Calculations on Mo2NbSe6 (Cm, no. 8) with HSEsol yield a calculated energy gap of 0.00 eV.
Calculations on a (100)-oriented CsAsF4 surface (C2, no. 5) (t_film = 11.4 Å) with HSEsol+SOC yield an E_vac − E_VBM of 7.71 eV.
Calculations on a (110)-oriented Pd2MoGe3 surface (Pmc21, no. 26) (t_film = 10.0 Å) with DFT-r2SCAN yield a mean nearest-neighbour distance of 2.478 Å, an extent of the slab's atomic coordinates along the surface normal of 9.816 Å and a shortest nearest-neighbor distance of 2.438 Å.
Calculations on Au substituting for Cd (site 4 of 4) in Cd4ZnS4Te (R3m) (1 in 16) with DFT-PBEsol (remark: doubtful) yield a net spin magnetisation per cell of 0.278 Bohr magnetons and a largest local spin magnetic moment μ_spin of 0.029 Bohr magnetons.
With DFT-HSE06, we obtain for a (001)-oriented Mo4W2TaTi2 surface (C2/m, no. 12) (t_film = 13.4 Å) an electron work function of 4.64 eV.
Calculations on a neutral interstitial hydrogen atom in Mn3K2S4 (P2/c, no. 13) (36 atoms per supercell) with DFT-PBEsol (remark: not the ground state; doubtful: the moment doesn't fit the electron count, so bands are partly filled on this k-mesh) yield a net spin magnetisation per cell of 58.51 Bohr magnetons and a largest local spin magnetic moment μ_spin of 4.201 Bohr magnetons.
Calculations on a (010)-oriented NiRb4O4 surface (C2/m, no. 12) (t_film = 12.7 Å) with r2SCAN+rVV10 yield an E_vac − E_VBM of 3.30 eV.
Calculations on Mg2Pt9Ag (P4/mmm) with DFT-PBEsol yield an electronic density of states near the Fermi level (within about 0.4 eV) of 0.779 states/eV per atom.
Calculations on Ni substituting for In in Ti3InS6 (R-3) (1 in 4) with BEEF-vdW yield an electronic density of states near the Fermi level (within about 0.4 eV) of 0.576 states/eV per atom.
With HSEsol, we obtain for the (100) surface of SnGe4Si (I-4m2) (8.2 Å film, hydrogen-capped) a calculated energy gap of 1.43 eV.
With DFT-HSE06, we obtain for Yb4H4Br3Cl (I4mm) a calculated energy gap of 2.89 eV.
Calculations on the (100) surface of Mg2Pd (I4/mcm) (12.6 Å film) with mBEEF (remark: doubtful: it includes the strain energy of another functional's geometry) yield an E_surf of 1.33 J/m2.
With MACE-MPA-0 (machine-learned potential), we obtain for Ga3NAsSb (Imm2) (remark: doubtful: it relaxed to a cell whose proportions differ from the given one's by over 8%) a V/N of 20.5 Å3/atom.
Calculations on A15 PtMo3 (Pm-3n, no. 223) with DFT-r2SCAN yield an a-axis lattice constant of 4.984 Å. In experiments on it, a = 4.987 Å (diffraction).
Calculations on ZrB12 (Fm-3m, no. 225) with r2SCAN+SOC yield a V/N of 7.8 Å3/atom. In experiments on it, the volume is 7.81 Å³/atom (140 K, diffraction).
Calculations on a neutral W vacancy (next to 4 Mo and 4 W) in TaW2Mo (Pmmm) (32-atom cell) with BEEF-vdW yield an electronic density of states near the Fermi level (within about 0.4 eV) of 0.608 states/eV per atom.
With DFT-PBEsol, we obtain for gallium incorporated on the silicon sublattice in Ge3SiC4 (Pm, no. 6) (substitution level 1/4) a substitution energy E_sub of -0.04 eV.
Calculations on Fe2SiGe (P21, no. 4) with DFT-r2SCAN yield an electronic density of states near the Fermi level (within about 0.4 eV) of 0.635 states/eV per atom, a degree of spin polarisation around EF of -52.67 %, a largest local spin magnetic moment μ_spin of 1.548 Bohr magnetons and an energy of mixing ΔE_mix (reference states: FeSi and FeGe, both in space group P213) of 36.83 meV atom⁻¹.
Calculations on the (100) surface of MgPt5Al2 (I4/mmm) (6.0 Å film) with HSE12 (remark: doubtful: it includes the strain energy of another functional's geometry) yield an E_surf of 1.79 J/m2.
With MACE-MPA-0 (machine-learned potential), we obtain for chromium incorporated on the molybdenum sublattice in MoNa3Cl6 (P-31c, no. 163) (substitution level 1/4) a substitution energy E_sub of -0.98 eV.
With BEEF-vdW, we obtain for a (001)-oriented NiIr2O6 surface (P42/mnm, no. 136) (t_film = 13.9 Å) a net spin moment of 0.29 Bohr magnetons per atom.
Calculations on a (001)-oriented AlSiP3 surface (Pnma, no. 62) (t_film = 12.1 Å) with revTPSS yield an E_vac − E_VBM of 5.19 eV.
Calculations on a (11-20)-oriented Cd3MgS3Se surface (P3m1, no. 156) (t_film = 4.1 Å) with DFT-HSE06 yield an E_surf of 0.33 J/m2.
Calculations on sodium incorporated on the ruthenium sublattice in Al2Ru (I4/mmm, no. 139) (substitution level 1/9) with SOGGA yield a substitution energy E_sub of 4.22 eV.